2H-BaNiO3 (P63/mmc) by DD-r2SCANH → calculated widest gap near the Fermi level 3.595 eV, calculated gap between filled and empty levels 3.595 eV
CdAt2 (R-3m), neutral Cd vacancy (site 1 of 2), 24-atom cell by HLE17 → calculated widest gap near the Fermi level 1.912 eV, calculated gap between filled and empty levels 0.000 eV
hexagonal gallium nitride, point defect As(Ga), 1-in-18 replacement by HSE06 → calculated widest gap near the Fermi level 2.026 eV, calculated gap between filled and empty levels 2.026 eV [lab value: undoped GaN (hexagonal, P63mc): band gap = 3.44 eV (298 K)]
In2Ga2S3Se3 (Cm), neutral In vacancy (5-fold site), 30-atom cell by HSE06+D3(BJ) → calculated widest gap near the Fermi level 1.044 eV, calculated gap between filled and empty levels 0.000 eV
silicon phosphide (SiP) (No. 164) by HISS → calculated widest gap near the Fermi level 1.219 eV, calculated gap between filled and empty levels 1.219 eV [lab value: SiP (Cmc21): band gap = 1.71 eV]
monoclinic K2CaHfSe4 (P2/m, no. 10), rubidium substitutional on potassium (site 2 of 2), 1 out of 8 by vdW-DF2 → calculated widest gap near the Fermi level 0.926 eV, calculated gap between filled and empty levels 0.926 eV
Pb4SSeTe2 (No. 166), neutral point defect V(Se), supercell of 32 atoms by B1WC → calculated widest gap near the Fermi level 0.408 eV, calculated gap between filled and empty levels 0.408 eV
KLiCd3O4 (No. 8), point defect Hg(Cd) (site 2 of 3), 11.1% Hg-doped by HSEsol+SOC → calculated widest gap near the Fermi level 1.930 eV, calculated gap between filled and empty levels 1.930 eV
ilmenite-type MgGeO3 (R-3), Ni substituting for Mg, 1 in 8 by HSE06 → calculated widest gap near the Fermi level 5.333 eV, calculated gap between filled and empty levels 5.333 eV, net spin moment of the cell 2 μB, largest spin moment on one atom 1.727 μB [lab value: undoped MgGeO3 (Pbca): optical gap = 5.68 eV (polycrystal, 295 K, diffuse reflectance)]
Li4ZnN2 (No. 166), neutral point defect V(N), supercell of 28 atoms by HSE06 → calculated widest gap near the Fermi level 1.093 eV, calculated gap between filled and empty levels 0.000 eV
Ag2HgGeSTe3 (No. 8), point defect Br(S), 1-in-4 replacement by r²SCAN → calculated widest gap near the Fermi level 0.247 eV, calculated gap between filled and empty levels 0.000 eV
Ti2GeO6 (P42/mnm), Hf substituting for Ti, 1 in 8 by HSE06 → calculated widest gap near the Fermi level 3.111 eV, calculated gap between filled and empty levels 3.111 eV